Simulation summary

Crystal; Symmetry; System; Theory; Volume per atom [Å3/atom]; measured
tetragonal InGaB2N4; #111; -; WC; 9.2; -
orthorhombic In3Al3AsSb5; #25; biaxial ε∥ = -1%, (001) plane; r2SCAN meta-GGA; 30.7; -
β-InSe; P63/mmc; -; optB88-vdW; 31.0; -
orthorhombic HfO2; #29; uniaxial strain ε = -1% along [100]; PET-OMAD-S (machine-learned potential); 10.9; unstrained HfO2 (P21/c): volume = 11.53 Å³/atom (diffraction)
tetragonal HfTa2Nb2N5; #107; -; DFT (PBE); 11.0; -
rhombohedral MgNi4S6; #148; -; MACE-MPA-0 (machine-learned potential); 15.0; -
tetragonal K2TaNbO6; #123; under 15 GPa pressure; DFT-LDA; 11.6; -
tetragonal NiCu2Al3; #123; -; PET-OMat-S (machine-learned potential); 12.8; -
WTiO4; I-4m2; -1% biaxial strain in the (001) plane; DFT (PBE); 11.0; -
Sr2TiSnO6; P4/mmm; at 4 GPa; CHGNet 0.3.0+D3(BJ) (machine-learned potential); 12.5; -
antifluorite Li2Te; -; -; r2SCAN meta-GGA; 22.9; volume = 22.93 Å³/atom (diffraction)
trigonal HfTiNbN3; #156; biaxial ε∥ = -2.4%, (0001) plane; DFT (PBE); 10.5; -
hexagonal ReSTe; #186; -; vdW-DF; 23.3; ReSTe (F-43m): volume = 21.19 Å³/atom (diffraction)
InGaAlP3; Imm2; -; SCAN; 21.9; -
rhombohedral Hg7ZnSe3Te5; #160; biaxial ε∥ = +1.5%, (0001) plane; PET-OMAD-S (machine-learned potential); 32.1; -
trigonal PbSiGe2; #156; -; MACE-MPA-0 (machine-learned potential); 26.6; -
BaMnSb2; I4/mmm; -0.75% uniaxial strain along [110]; r2SCAN meta-GGA; 30.9; unstrained BaMnSb2 (I4/mmm): volume = 31.22 Å³/atom (diffraction)
cubic ZrNi3; #221; -; r2SCAN+rVV10; 12.7; ZrNi3 (P63/mmc): volume = 13.13 Å³/atom (diffraction)
tetragonal Ba3Fe2O5Se; #123; -; MACE-MPA-0 (machine-learned potential); 17.7; -
rhombohedral Fe2O3; #167; -; SevenNet-0 (machine-learned potential); 10.7; Fe2O3 (C2/c): volume = 10.07 Å³/atom (293 K, diffraction)
rocksalt CuBr; -; -; GFN1-xTB (tight binding); 19.9; CuBr (F-43m): volume = 23.09 Å³/atom (diffraction)
Hg2SSe; P3m1; -; PBEsol+D3(BJ); 26.7; -
cubic RuW7; #229; uniaxial strain ε = +1.6% along [111]; DFT (PBE); 16.0; -
trigonal ZrPCl; #156; biaxial ε∥ = +2.4%, (0001) plane; PBE+D3(BJ); 23.6; -
rhombohedral Hf3VC2N2; #160; -; PET-OMAD-S (machine-learned potential); 11.0; -
AlGaAs2; F-43m; -; DFT (PBEsol); 22.8; -
orthorhombic YAlSe3; #74; -; PET-OMat-S+D3(BJ) (machine-learned potential); 22.9; -
orthorhombic SrCaPI; #25; -; DFT (PBEsol); 41.3; -
Ti3C2Ge MAX phase; -; -; r2SCAN meta-GGA; 12.3; -
orthorhombic Mn5FeSn2; #38; under 10 GPa pressure; MACE-MPA-0 (machine-learned potential); 12.9; -
hexagonal SbI3; #173; uniaxial strain ε = -1.2% along [11-20]; r2SCAN+D3(BJ); 43.2; unstrained SbI3 (R-3): volume = 42.20 Å³/atom (diffraction)
monoclinic Si3C2; #8; uniaxial strain ε = +0.8% along [010]; DFT (PBE); 12.1; -